Calculated properties

| Formula | Symmetry | Case | expt. | Method | Remark | Result |
|---|---|---|---|---|---|---|
| Sr3HfFe2O9 | P-3m1 | - | - | r2SCAN+rVV10 | - | largest spin moment on one atom 3.362 μB |
| ordered CuIn₀.₅Al₀.₅Te₂ | No. 82 | germanium substituting for indium, 1/5 substitution | - | DSH | - | largest spin moment on one atom 0.133 μB |
| BaSr2RhO5 | Immm | (100) surface, 3.8 Å film | - | r2SCAN | - | largest spin moment on one atom 0.577 μB |
| CuZnP2O7 | C2 | F substituting for O (site 1 of 4), 1 in 28 | - | r2SCAN+rVV10 | doubtful: the cell's symmetry or starting geometry may have kept it from a lower structure | largest spin moment on one atom 0.600 μB |
| TaCrN | P31m | (10-10) surface, 8.7 Å film | - | r2SCAN+rVV10 | - | largest spin moment on one atom 2.419 μB |
| CrBr₂(001) surface | No. 136 | 5.6-Å-thick slab | - | vdW-DF2 | - | largest spin moment on one atom 3.886 μB |
| CuSeO4 | C2/c | - | CuSeO4 (Pnma): ordered moment 0.9 μB (for Cu, give or take 0.1, at 7.2 K, by neutron diffraction, on a powder) | TASK | - | largest spin moment on one atom 0.674 μB |
| BGe₁₁N₁₆ | No. 1 | - | - | r2SCAN | - | largest spin moment on one atom 0.280 μB |
| NiF₃(11-20) surface | No. 148 | 9.6-Å-thick slab | - | vdW-DF | - | largest spin moment on one atom 0.828 μB |
| MnTiO₄ | No. 119 | - | - | PBEsol+SOC | - | largest spin moment on one atom 2.698 μB; largest orbital moment on one atom, in size 0.021 μB |
| V₂WTaS₈ | No. 187 | nitrogen substituting for sulfur (site 4 of 4), 1/24 substitution | - | HSE06+D3(BJ) | - | largest spin moment on one atom 1.050 μB |
| VMnAl2 | F-43m | (110) surface, 4.1 Å film | - | r2SCAN+rVV10 | doubtful | largest spin moment on one atom 3.879 μB |
| CaNi2O5 | Pmmn | (100) surface, 8.9 Å film | - | r2SCAN | - | largest spin moment on one atom 0.792 μB |
| CuAsF₅ | No. 15 | - | - | HSEsol | not the ground state | largest spin moment on one atom 0.830 μB |
| VMg₄O₅ | No. 87 | - | - | N12-SX | not the ground state | largest spin moment on one atom 2.594 μB |
| AlFeO₄ | No. 109 | - | - | r2SCAN | not the ground state | largest spin moment on one atom 2.220 μB |
| TaCrCa₂O₆ | No. 12 | - | - | N12 | not the ground state | largest spin moment on one atom 2.663 μB |
| α-MoNiO₄ | No. 12 | - | ordered moment 1.45 μB (for Ni, 1.5 K, neutron powder diffraction) | Hartree-Fock | - | largest spin moment on one atom 1.911 μB |
| CrPS₃Te | No. 12 | nanosheet, 2L | - | r2SCAN+rVV10 | - | largest spin moment on one atom 2.889 μB |
| MnRbCs₂O₄(100) surface | No. 44 | 12.5-Å-thick slab | - | r2SCAN | - | largest spin moment on one atom 1.555 μB |
| BaFeRhAs2 | I-4m2 | (100) surface, 4.0 Å film | - | PBEsol+SOC | - | largest spin moment on one atom 2.330 μB; largest orbital moment on one atom, in size 0.036 μB |
| Ge₂SnF₈ | No. 12 | oxygen substituting for fluorine (site 3 of 3), 1/24 substitution | - | HSE06 | doubtful: differences from other cells or methods may come from unequal k-meshes, smearings or other settings | largest spin moment on one atom 0.188 μB |
| AlCr₄Te₈(001) surface | No. 216 | 5.5-Å-thick slab | - | HSE06 | - | largest spin moment on one atom 3.438 μB |
| H2FePO5 | C2/c | - | - | LDA | not the ground state | largest spin moment on one atom 4.213 μB |